OsSiTe [P2<sub>1</sub>/c, no. 14], (21-1) facet by r2SCAN → surface energy σ 1.19 J m⁻²
Ga<sub>20</sub>Nb<sub>4</sub>PO<sub>39</sub>N [P1, no. 1] by r2SCAN → net spin moment 0.00 μB/atom
KTh<sub>2</sub>(PO<sub>4</sub>)<sub>3</sub> [R-3c, no. 167] by r2SCAN → B<sub>0</sub> 75 GPa
RbLiO [P6<sub>3</sub>/mmc, no. 194] by HSE06 → mean atomic volume 15.3 Å³/atom; vs experiment: RbLiO (Pnma): volume = 17.11 Å³/atom (diffraction)
Ba15V32O77(AsO3)2(SeO3)15 [Pm] by r2SCAN → mean atomic volume 14.1 Å³/atom
InSiO<sub>2</sub>(AsO<sub>4</sub>) [C2, no. 5], neutral V<sub>O</sub> defect by r2SCAN → change in net magnetic moment per vacancy 0.00 μB
ThFeGe<sub>2</sub> [P2<sub>1</sub>/m, no. 11] by r2SCAN → calculated electronic band gap 0.00 eV
M′-NdTaO<sub>4</sub> by HSE06 (remark: 4f levels left out) → calculated electronic band gap 5.59 eV
Pd<sub>5</sub>Hg<sub>2</sub>Ge [P4/mmm, no. 123] by PBEsol → mean atomic volume 15.7 Å³/atom
Sc<sub>6</sub>FePd<sub>2</sub> [P-62m, no. 189] by r2SCAN → B<sub>0</sub> 81 GPa
La<sub>2</sub>WO<sub>6</sub> [P2<sub>1</sub>2<sub>1</sub>2<sub>1</sub>, no. 19], (210) facet, against: InP by HSE06, as a correction to r2SCAN → ionization energy (HSE06) 7.13 eV, EA (HSE06) 2.36 eV
CoPt2Sn3 [P63/mmc], (10-10) surface by the study of a molecule's splitting in DFT (RPBE, on a path from the gas that only a learned potential relaxed) (remark: on (10−10)) → RPBE activation energy for O<sub>2</sub> dissociation from the gas phase 0.00 eV
Ag3F2 [C2/m] by r2SCAN+rVV10 → ΔE<sub>f</sub> -0.97 eV/atom
Cs3Na2Ti8O18 [Cm] by r2SCAN → net spin moment 0.03 μB/atom
Ir<sub>2</sub>Ga [P4/mmm, no. 123], (103) facet by r2SCAN → surface energy σ 1.64 J m⁻²
NaLiF2 [P4/mmm], (211) surface by r2SCAN (remark: perhaps lowered by a distortion) → surface energy σ 0.42 J m⁻²
CsYIr<sub>4</sub>Ge<sub>2</sub>Si<sub>2</sub> [P4/mmm, no. 123] by r2SCAN → mean atomic volume 20.7 Å³/atom
Pd<sub>3</sub>Al<sub>4</sub>Ge [R-3m, no. 166] by r2SCAN → mean atomic volume 16.6 Å³/atom
Rb<sub>7</sub>Ce<sub>4</sub>GdS<sub>12</sub> [P2/m, no. 10] by r2SCAN+rVV10 → ΔE<sub>f</sub> -1.97 eV/atom
V<sub>32</sub>N<sub>3</sub> [P2/m, no. 10], (010) facet by r2SCAN → surface energy σ 2.92 J m⁻²
Cs<sub>6</sub>K<sub>2</sub>Au<sub>5</sub>Br<sub>3</sub> [P4/mmm, no. 123] by r2SCAN+rVV10 → B<sub>0</sub> 19 GPa
Zr<sub>3</sub>Pb<sub>2</sub>N<sub>2</sub> [R-3m, no. 166] by r2SCAN → mean atomic volume 19.0 Å³/atom
NaYSn [P6<sub>3</sub>/mmc, no. 194] by r2SCAN → calculated electronic band gap 0.00 eV
KNa3GeNb2TeO12 [C2/m], temperature: 1200 by PET-MAD corrected by r2SCAN, by classical dynamics → mean linear thermal expansion coefficient from 300 to 1200 K by molecular dynamics with a DFT-corrected potential 9.6 10⁻⁶/K
LiTa<sub>3</sub>O<sub>3</sub> [Pm-3m, no. 221], (211) facet by r2SCAN → electron work function 3.61 eV
Ti<sub>2</sub>Si<sub>3</sub>As [I-4m2, no. 119], (001) facet by r2SCAN → surface energy σ 0.88 J m⁻²
ordered Hg<sub>0.5</sub>Zn<sub>0.5</sub>Te [I-42d, no. 122] by r2SCAN+rVV10 → mean atomic volume 31.1 Å³/atom
Ta2MoSi [P42/nbc] by r2SCAN → density 12.49 g/cm^3, cohesive energy per atom 6.92 eV/atom, density of states at the Fermi level 0.613 per eV per atom
TiGe2F8 [Pc] by HSE06 → calculated electronic band gap 4.32 eV
Ag<sub>3</sub>Cu<sub>4</sub>O<sub>8</sub> [P-1, no. 2] by r2SCAN → ΔE<sub>f</sub> -0.46 eV/atom
Ba<sub>4</sub>IrO<sub>7</sub> [Pc, no. 7], (010) facet by r2SCAN → E<sub>ads</sub>(H) on an anion -1.38 eV
CoAlSi [Pnma, no. 62], (011) facet, ISPIN = 1 by r2SCAN → electron work function 4.67 eV